DFT results

Y4NiMn3O12 in P-1
functional: r2SCAN+U
D_calc: 5.77 g/cm^3
ΔE vs. competing phases: 8 meV per atom

Mg7Pd2Ga2(010) slab in C2/m
functional: r²SCAN
vacuum work function: 3.88 eV

ordered TiGe0.125Si0.875 in P-1
functional: r²SCAN
ΔHf: -0.77 eV per atom

Ni2ZrGe in P21/c
functional: r²SCAN
cell volume per atom: 14.3 Å³ per atom

PtSiSb in Pbca
functional: HSE06+D3
cell volume per atom: 18.4 Å³ per atom
observed: volume 18.99 Å³/atom (diffraction)

AgCd2GaTe4 in I-42m
functional: Boltzmann equation in r2SCAN+rVV10
relative coherence contribution to the lattice thermal conductivity at 300 K (BTE, r2SCAN): 4.37 %
κL anisotropy (max/min) at 300 K from the r²SCAN phonon BTE: 1.05
lattice thermal conductivity along the least conductive direction at 300 K (BTE, r2SCAN): 2.01 W/m-K
r2SCAN Boltzmann-equation mean phonon linewidth relative to frequency at 300 K: 3.02 %
mean κ_lat at T = 300 K obtained by solving the phonon Boltzmann equation with r2SCAN force constants: 2.05 W/m-K

KInBr4 in Pnna
functional: AMSET without the carriers' screening of phonons (r2SCAN's bands fitted to HSE06's, with spin-orbit coupling)
POP share of the total hole scattering rate at 600 K (pure crystal): 98 %
p-type power factor anisotropy at 600 K (AMSET, best-axis peak over worst-axis value at the same doping): 4.3
maximum p-type power factor along the best axis at 600 K from AMSET: 0.5 μW/(cm K²)
p-type conductivity at p = 10¹⁹ cm⁻³ and 600 K (AMSET): 0.00 S/cm
μh (p = 10¹⁹ cm⁻³, 600 K, AMSET): 0.0 cm² V⁻¹ s⁻¹

Zr4Al2S in Amm2
functional: r2SCAN+rVV10
hyperbolic bandwidth: 0.03 eV
chroma: 2
color coordinate L*: 75
CIELAB a*: 1
CIE 1976 colour parameter b*: 2
minimum plasma frequency over polarization directions: 1.37 eV

Mg2FeAlPO3 in P4/nmm
functional: r²SCAN
cell volume per atom: 11.2 Å³ per atom

RaP8 in P-1
functional: r²SCAN
G: 28 GPa
Young's modulus (Y): 68 GPa

Cu2ZnGeTe2S2 in C2
functional: r2SCAN+rVV10
cell volume per atom: 22.2 Å³ per atom

orthorhombic BaH2
functional: optB86b-vdW
D_calc: 4.28 g/cm^3
ΔE vs. competing phases: -233 meV per atom
observed: density 4.21 g/cm³ (298 K)

wolframite-type ZnMoO4
functional: HSE06
calculated band-gap energy: 3.49 eV
observed: band gap 3.22 eV (wolframite)

Ca2Ga2SiO6(OH)2 in I-42m
functional: the Bethe-Salpeter equation for an X-ray absorption spectrum (on r2SCAN's bands)
Bethe–Salpeter O 1s photoabsorption cross section at the lowest-energy peak: 1.82 Mb

La6MoO12 in R-3
functional: r²SCAN
r2SCAN-BTE phonon thermal conductivity at 300 K, maximised over all directions: 3.42 W/m-K

cubic Ti2C
functional: PBEsol
ΔHf: -0.71 eV per atom